Calculated properties

Experimentally, unstrained Al2O3 (R-3c) has a volume of 8.53 Å³/atom (diffraction). Calculations on α-aluminum(III) oxide (R-3c) (-2.4% (0001) biaxial strain) with DFT (PBE) yield an average volume per atom of 8 Å3/atom.
Calculations on Fe2PtNi5 (P4/mmm) (-0.5% uniaxial strain along [001]) with EAM (force field) yield an average volume per atom of 11 Å3/atom.
With PBE+D3(BJ), we obtain for trigonal HfZrS<sub>4</sub> (P-3m1) (with the lattice vectors of HfTiS<sub>4</sub>) a B<sub>0</sub> of 61 GPa.
Calculations on SrHgPBr (Pmm2) (-2% uniaxial strain along [010]) with PBE+D3(BJ) (remark: doubtful) yield a static dielectric constant κ of 13.
With DFT-LDA, we obtain for monoclinic Ta<sub>2</sub>Nb<sub>4</sub>C<sub>3</sub> (C2/m) (C2/m-type order, 39% pairs of dissimilar atoms) a mass density of 10.51 g cm⁻³, a nearest-neighbor distance averaged over all atoms of 2.164 Å, a length of lattice vector a of 11.17 Å, a unit-cell edge length b of 3.088 Å, a c lattice constant of 7.265 Å and a lattice parameter β (conventional cell) of 104.0 °.
With DFT (PBE), we obtain for orthorhombic FePtNi<sub>6</sub> (Pmm2) (-1% (001) biaxial strain) a maximum first-shell Pt–neighbour separation r<sub>max</sub> of 2.576 Å and a (001) out-of-plane strain of 0.967 %.
In experiments on BaTiO3 (Pm-3m), the band gap is 3.41 eV (thermal gap from high-temperature equilibrium conductivity (above 600 C), conductivity minimum vs PO2). With HSE06 hybrid DFT, we obtain for cubic perovskite barium metatitanate a calculated band-gap energy of 3.2 eV.
With GFN1-xTB (tight binding), we obtain for trigonal W<sub>2</sub>Mo<sub>2</sub>S<sub>7</sub>Se (P3m1) (under 2 GPa) (remark: doubtful: it relaxed to a cell whose proportions differ from the given one's by over 8%) a calculated smallest valence-to-conduction band gap at the same k-point of 0.880 eV.
With HSE06@PBE, we obtain for monoclinic WMo<sub>3</sub>S<sub>6</sub>Se<sub>2</sub> (Cm) a calculated band-gap energy of 1.4 eV.
Calculations on cubic ZnAg<sub>6</sub>Cl<sub>8</sub> (Fm-3m) with PET-OMat-S (machine-learned potential) yield a C44 of 4.13 GPa.
With GFN1-xTB (tight binding), we obtain for tetragonal VSi<sub>5</sub>C<sub>6</sub> (P-4m2) (under 10 GPa) an average volume per atom of 11 Å3/atom.
Measurements on V2C (Pbcn) find a volume of 10.99 Å³/atom (diffraction). Calculations on V2C (Fd-3m) with PET-OMat-S (machine-learned potential) yield an average volume per atom of 11 Å3/atom.